Computed values

At the r2SCAN meta-GGA level, PbSb2O6-type CaSb2O6 shows a calculated lowest direct bandgap of 4.01 eV.
According to HSE06 hybrid DFT, thiogallate-type CdAl2Se4 has a calculated lowest direct bandgap of 3.08 eV. When it is measured, the band gap is 3.08 eV (13 K, optical energy gap).